Calculations on CrB-type AlHf with r²SCAN yield a formation energy of -0.5 eV per atom. In the lab, it shows a formation enthalpy of -79.79 kJ/mol (direct synthesis calorimetry).
Calculations on Ga2NiSb3 [P3m1] with r2SCAN+rVV10 yield a formation energy of -0.2 eV per atom.